When tetragonal intermetallic SrMgTiPt2 in #119 is calculated with PBEsol+DMFT, the largest long-lived d-shell local moment in the paramagnetic state is 0.341 Bohr magnetons, the largest unscreened (instantaneous) d-shell local moment is 1.661 Bohr magnetons and the mass enhancement m*/m is 1.178. We ran r2SCAN meta-GGA on orthorhombic ScSbO4 in #65 (-0.8% uniaxial deformation along [010]) and found that its average volume per atom is 11.8 Å3/atom. When tetragonal rhodium zinc boride Rh2ZnB2 in #139 is calculated with MACE-MPA-0 (machine-learned potential) (remark: doubtful: it relaxed to a cell whose proportions differ from the given one's by over 8%), the stiffness matrix element C44 is 84.39 GPa, the Hill-averaged Poisson ratio is 0.320, the polycrystalline longitudinal sound velocity is 5.182 km s⁻¹, the transverse sound velocity vt of the polycrystalline aggregate is 2.668 km s⁻¹ and the Debye characteristic temperature from elastic data is 397.1 K. We ran DFT-LDA on cubic potassium rhodium oxide KRhO2 in #227 (remark: doubtful: it includes the strain energy of another functional's geometry) and found that its formation enthalpy is -1.31 eV atom⁻¹. We ran GAM on Ag4TiTe4 in I-42m and found that its electron effective mass m* is 1.85 m_e. When omega-phase titanium (+1.2% uniaxial deformation along [1-100]) is calculated with r2SCAN meta-GGA, the unit-cell edge length a is 4.604 Å, the lattice constant c is 2.821 Å, the volumetric mass density is 4.643 g cm⁻³, the average nearest-neighbor distance is 2.697 Å, the minimum distance from Ti to its nearest neighbors is 2.636 Å and the first-shell Ti bond distance (max.) is 3.017 Å. In experiments on unstrained Ti (hcp, P63/mmc), the density is 4.506 g/cm³ (298 K). In experiments on unstrained Ti (ω, hexagonal, P6/mmm), a = 4.625, c = 2.813 Å (298 K). We ran PET-OMat-S (machine-learned potential) on chalcopyrite CuInSe2 in I-42d (+1.6% biaxial strain in the (110) plane) (remark: without LO-TO splitting) and found that its top zone-centre optical mode is 192 cm⁻¹. In experiments on unstrained CuInSe2 (I-42d), the highest zone-centre phonon is 212 cm⁻¹ (unpolarised far-infrared reflectivity). When In4AlP2As3 in R3m is calculated with DFT (PBEsol) (remark: without LO-TO splitting), the top zone-centre optical mode is 357 cm⁻¹. When rhombohedral intermetallic CaIrGaMg in #160 is calculated with PET-OMAD-S (machine-learned potential), the average volume per atom is 21.9 Å3/atom. When orthorhombic intermetallic YPd in #63 (same cell size and shape as YNi) is calculated with DFT (PBEsol) (remark: without LO-TO splitting), the top zone-centre optical mode is 217 cm⁻¹. We ran DFT (PBEsol) on VIrRh in P63/mmc and found that its average volume per atom is 13.5 Å3/atom. When SnMoS3Te in P3m1 is calculated with DFT (PBEsol), the density of electronic states g(E) within roughly 0.2 eV on either side of the Fermi level is 0.153 states/eV per atom. When monoclinic intermetallic Ca2La4CoNi3 in #8 (+2% equibiaxial strain in (001)) is calculated with AM05, the density of electronic states g(E) within roughly 0.2 eV on either side of the Fermi level is 0.865 states/eV per atom, the ΔE vs. the undeformed cell is 4.662 meV atom⁻¹ and the mean biaxial stress (tension positive) is 1.329 GPa. When CB4Cl6O in R3m (at 3 GPa) is calculated with HSE06+D3(BJ), the calculated lowest direct bandgap is 5.231 eV. We ran rev-vdW-DF2 on tetragonal niobium germanide Nb2Ge in #129 and found that its density of electronic states g(E) within roughly 0.2 eV on either side of the Fermi level is 0.558 states/eV per atom. We ran HSE06 hybrid DFT on rhombohedral zinc indium tin oxide ZnIn2SnO6 in #146 (+2.4% uniaxial deformation along [0001]) and found that its calculated bandgap is 2.91 eV. We ran HSE06 hybrid DFT on TaNiGa in F-43m (-1% biaxial strain in the (001) plane) (remark: without LO-TO splitting) and found that its top zone-centre optical mode is 281 cm⁻¹. We ran r2SCAN meta-GGA on trigonal calcium magnesium palladium silicide CaMgPd2Si2 in #164 (same cell size and shape as CaMgPd2Ga2) and found that its density of electronic states g(E) within roughly 0.2 eV on either side of the Fermi level is 0.401 states/eV per atom, its unscreened plasma energy averaged over polarisation directions is 5.385 eV, its in-plane Drude plasma frequency is 6.303 eV, its c-axis unscreened plasma energy is 2.748 eV, its direction-averaged ρλ is 12.99 10⁻¹⁶ Ω m² and its resistivity–mean free path product in the basal plane is 9.813 10⁻¹⁶ Ω m². We ran optB88-vdW on rhombohedral ordered Ge0.625Sn0.375 in #160 and found that its density of electronic states g(E) within roughly 0.2 eV on either side of the Fermi level is 0.101 states/eV per atom. We ran HISS on tetragonal Mn3Sr2As2O2 in #119 (same cell size and shape as Ba2Mn3As2O2) and found that its magnetization M is 0.56 μ_B/atom. We ran MACE-MPA-0 (machine-learned potential) on trigonal intermetallic Al2AuCu9 in #164 and found that its G_Hill is 42.34 GPa, its E_VRH is 114.6 GPa, its maximum zone-centre phonon frequency ω_max of the modelled cell is 278.5 cm⁻¹, its excess enthalpy over a mechanical mixture of Pm-3m AuCu3 and Pm-3m AlCu3 is 14.01 meV atom⁻¹, its Hill-averaged Poisson ratio is 0.353 and its polycrystalline longitudinal sound velocity is 4.602 km s⁻¹. When rhombohedral calcium chromium fluoride CaCrF6 in #148 is calculated with MS-B86bl, the magnetization M is 0.25 μ_B/atom. When orthorhombic Co4Sc2BCSi2 in #38 is calculated with DFT (PBEsol), the average volume per atom is 11.2 Å3/atom. When tetragonal zirconium tantalum titanium germanide ZrTaTi2Ge2 in #99 is calculated with DFT (PBEsol), the density of electronic states g(E) within roughly 0.2 eV on either side of the Fermi level is 0.708 states/eV per atom, the G_Hill is 73.57 GPa, the E_VRH is 191.1 GPa, the stiffness matrix element C11 is 210.7 GPa, the stiffness matrix element C12 is 153.5 GPa and the stiffness matrix element C13 is 95.96 GPa. We ran DFT (PBEsol) on BaAu2SiO3Se in P1 and found that its static k value is 13.7. When ZnCdGeSe4 in I-4 is calculated with DSH, the calculated bandgap is 2.94 eV. When tetragonal lithium thallium fluoride LiTl4F5 in #87 is calculated with r2SCAN meta-GGA, the min. optical phonon freq. at Γ (imag. as negative) is 39.23 cm⁻¹, the ⟨ε∞⟩ is 4.142 and the orientationally averaged refractive index in the long-wavelength limit is 2.035. We ran SCAN on La2InCuSi2 in P-6m2 and found that its average volume per atom is 23.4 Å3/atom. When Ga2Al2In3P7 in Imm2 is calculated with DFT (PBEsol), the average volume per atom is 22.3 Å3/atom. We ran HSE06 hybrid DFT on cubic Ti8CN in #225 and found that its polycrystalline longitudinal sound velocity is 7.564 km s⁻¹, its transverse sound velocity vt of the polycrystalline aggregate is 3.996 km s⁻¹ and its Debye characteristic temperature from elastic data is 544.9 K. We ran DFT (PBEsol) on tetragonal In2BP3 in #119 (-1.5% uniaxial deformation along [001]) and found that its average volume per atom is 20.0 Å3/atom. We ran AM05 on AuSi in Immm (remark: without LO-TO splitting) and found that its top zone-centre optical mode is 425 cm⁻¹.